DFT (PBEsol) gives a neutral silicon-on-molybdenum antisite defect in Ti4MoSi3 (#65) (32-atom host supercell, chemical potentials taken from the elemental phases) a formation energy of 0.37 eV.
r2SCAN meta-GGA gives the (110) surface of Hf2Pd3Ag (P4mm) (9.7 Å film) a γ_surf of 1.65 J/m².
r2SCAN+rVV10 gives Nb2CrCo (P4/mmm) (remark: doubtful: a missing or small moment may come from starting with too little spin, or none) a density of states within about 0.4 eV of the Fermi energy of 0.905 states/eV per atom.
optB88-vdW predicts that a substitutional nickel impurity at the cadmium site in cinnabar-type cadmium telluride (16.7% Ni doping) (remark: doubtful: the moment doesn't fit the electron count, so bands are partly filled on this k-mesh) has a net spin magnetic moment per cell of 0.657 μ_B and a maximum atom-resolved spin moment of 0.403 μ_B.
DFT (PBEsol) predicts that the (11-20) surface of InSnBr3 (R-3) (7.8 Å film) has a mean nearest-neighbour distance of 2.799 angstrom, a vertical distance between the film's topmost and bottommost nuclei of 6.014 angstrom and a separation of the closest pair of atoms of 2.711 angstrom.
MACE-MPA-0 (machine-learned potential) gives a neutral vacant iridium site in LaHf2Ir2 (#139) (25-atom host supercell, chemical potentials taken from the elemental phases) a formation energy of 3.70 eV.
DFT (PBEsol) gives HfCu4Zn (F-43m) a density of states within about 0.4 eV of the Fermi energy of 0.293 states/eV per atom.
HSE06 hybrid DFT gives a (100) slab of Gd2S3-type scandium oxide (8.4 Å thick film) an electron affinity χ of 3.00 eV.
rev-vdW-DF2 predicts that a two-dimensional crystal of ordered W0.75Mo0.25S2 (#6) (2 monolayers) has a cleavage energy E_cl of 0.39 J/m².
AM05 gives Fe substituting for Ag in L12 Pt3Ag (Pm-3m) (1 in 8) (remark: doubtful: it includes the strain energy of another functional's geometry) a substitution energy of -0.84 eV.
DFT-LDA gives Rh3NiZn4 (P4/mmm) an E_f of -0.36 eV atom⁻¹.
DFT (PBEsol) predicts that a neutral I vacancy (next to 2 I and 1 Sr) in SrI4 (P-1) (30-atom cell) (remark: doubtful: the moment doesn't fit the electron count, so bands are partly filled on this k-mesh) has a computed largest eigenvalue gap in the neighborhood of the Fermi level of 1.639 eV and a computed HOMO-LUMO gap of 0.000 eV.
r2SCAN meta-GGA predicts that neutral interstitial bismuth in Hf5Bi4 (#87) (cell size N_atoms = 27) (remark: doubtful: the result may have an error that comes from the set-up or the analysis) has a maximum host-atom displacement of 2.992 angstrom.
r2SCAN+D3(BJ) gives ordered In3Se3.5S0.5 (#166) (middle pair) a density of states within about 0.4 eV of the Fermi energy of 0.169 states/eV per atom and an E_int of the pair (< 0 for attraction) of -0.011 eV.
DFT (PBEsol) gives La2GaAl2Si3 (#6) an atomic volume of 20.1 Å^3/atom.
DFT (PBEsol) gives a (11-20) slab of NaLi4NBr2 (#166) (5.7 Å thick film) an IP of 3.37 eV.
DFT (PBEsol) predicts that FeIr2Pt (I-4m2) has a C12 of 232.5 GPa, a C13 of 209.0 GPa, a C33 of 471.6 GPa, a C44 of 186.0 GPa, a maximum atom-resolved spin moment of 2.787 μ_B and a Poisson's ratio from the Hill-averaged bulk and shear moduli of 0.279.
DFT (PBEsol) predicts that a (100) slab of LiCe2O3H (#71) (3.4 Å thick film) has an E_vac − E_F of 2.08 eV.
DFT (PBEsol) predicts that MnGaIn (#38) has a polycrystalline longitudinal sound velocity of 4.696 km/s, a transverse sound velocity v_t of the polycrystalline aggregate of 2.729 km/s and a Debye temperature from elastic wave velocities of 345.0 K.
HSE06 hybrid DFT predicts that a substitutional aluminum impurity at the bismuth site in Ba2BiTaO6 (#12) (1 out of 4) has a computed largest eigenvalue gap in the neighborhood of the Fermi level of 4.026 eV and a computed HOMO-LUMO gap of 4.026 eV. When Ba2BiTaO6 (R-3) is measured, the band gap is 3.2 eV (film, 40 nm, optical absorption).
r2SCAN meta-GGA predicts that a substitutional tin impurity at the gallium site in InGaTe3 (#14) (1 out of 8) has a computed largest eigenvalue gap in the neighborhood of the Fermi level of 0.464 eV and a computed HOMO-LUMO gap of 0.000 eV.
r2SCAN meta-GGA predicts that Pt substituting for Co in C15 HfCo2 (Fd-3m) (1 in 16) has a substitution energy of -0.98 eV.
DFT (PBEsol) gives neutral xenon at an interstitial site in Yb4Bi3 (#220) (cell size N_atoms = 28) a maximum host-atom displacement of 1.494 angstrom.
BEEF-vdW gives the (010) surface of Pt5Al (Cmmm) (5.8 Å film) a density of states within about 0.2 eV of the Fermi energy of 0.858 states/eV per atom.
r2SCAN+SOC gives a (010) slab of ZrMoN2 (#62) (4.5 Å thick film) an E_vac − E_F of 3.72 eV.
HSEsol predicts that a (100) slab of Zr2Ni2Sn (#136) (7.0 Å thick film) has a computed VBM–CBM gap of 0.00 eV.
DFT (PBEsol) predicts that a substitutional arsenic impurity at the tellurium site (next to 3 Hf) in a sheet of Hf3SnSe6Te2 (1 out of 6) has a substitution energy of 1.09 eV.
DD-RSH-CAM predicts that MgGa2GeN4 (#25) has a median energy of optical transitions of 9.431 eV.
HSE12s predicts that a substitutional lithium impurity at the silver site (next to 3 In and 6 Sr) in SrAgIn (#157) (1 out of 9) has a density of states within about 0.4 eV of the Fermi energy of 0.521 states/eV per atom.
PET-OMat-S (machine-learned potential) predicts that BaPt3 (#166) has a lowest zone-center optical phonon frequency (negative if imaginary) of 19.63 1/cm.
rVV10 gives MnCoTe2 (#115) (remark: doubtful) a density of states within about 0.2 eV of the Fermi energy of 0.819 states/eV per atom, an average Fermi velocity of 2.250 10⁵ m/s, a spin polarization around the Fermi energy of 24.70 %, a G_VRH of 15.55 GPa, a VRH Young's modulus of 34.90 GPa and a C11 of 38.13 GPa.
TASK gives a (110) slab of cadmium polonide (#216) (14.2 Å thick film) an IP of 5.10 eV.